DFT results

Compound  Space group  System  Functional  Remark  Result  lab value
Ag1 Sc1 Se2  P-3m1  +2.25% (10-10) biaxial strain  PBEsol  doubtful: the gap is so narrow that the bands may be inverted  m_h* (harmonic average over directions) 0.238 m₀  -
ordered WS1.5Se0.5  Cm  -1.2% (100) biaxial strain  r²SCAN+D3(BJ)  -  m_h* (harmonic average over directions) 0.749 m₀; elastic strain energy 5.109 meV atom⁻¹; ⟨σ_∥⟩ (tension positive) -3.638 GPa  -
AlB4N5  I-4m2  -1% biaxial strain in the (100) plane  GFN1-xTB (tight binding)  doubtful  m_h* (harmonic average over directions) 2.036 m₀  -
C10H16N2O2  P-1  external pressure of 1 GPa  r²SCAN+D3(BJ)  doubtful  m_h* (harmonic average over directions) 3.847 m₀  -
double perovskite tricalcium tungstate  -  +1.5% (100) biaxial strain  PBEsol  doubtful  m_h* (harmonic average over directions) 4.199 m₀  -
NaAlZr2O6  Pmm2  -  r2SCAN  doubtful  m_h* (harmonic average over directions) 2.309 m₀  -
Cd1 Ga1 In1 O4  R3m  in the InGaZnO4 lattice  LDA  -  m_h* (harmonic average over directions) 1.162 m₀  -
Al1 P1 S1 Si1  P3m1  -  rSCAN  -  m_h* (harmonic average over directions) 0.625 m₀  -
GaB5N4P2  P-6m2  -  r²SCAN+rVV10  doubtful  m_h* (harmonic average over directions) 0.530 m₀  -
Ge2 O8 Si1 Sn1  Cmmm  -  LDA  -  m_h* (harmonic average over directions) 1.379 m₀  -
rhombohedral lithium metaniobate  R3c  -  PBEsol  doubtful  m_h* (harmonic average over directions) 1.849 m₀  -
Hf2 S4 Se6 Sn3  P3m1  +1.5% biaxial (0001) strain at constant perpendicular cell length  r²SCAN+D3(BJ)  -  m_h* (harmonic average over directions) 0.310 m₀; elastic strain energy 5.106 meV atom⁻¹; ⟨σ_∥⟩ (tension positive) 2.228 GPa  -
2H-CuAlO2  P63/mmc  -  LDA  doubtful  m_h* (harmonic average over directions) 6.358 m₀  CuAlO2 (delafossite 3R, R-3m): hole mass 0.6 m_e (single crystal, in the basal plane, 300 K, ARPES)
C18H12N4  P-1  at 1.5 GPa  rVV10  doubtful  m_h* (harmonic average over directions) 0.564 m₀  -
distrontium divanadate  C2/m  -  PBEsol  -  m_h* (harmonic average over directions) 2.821 m₀  -
C2H6N4Se2  P21/c  +1.5% (001) biaxial strain  r2SCAN  -  m_h* (harmonic average over directions) 1.365 m₀  -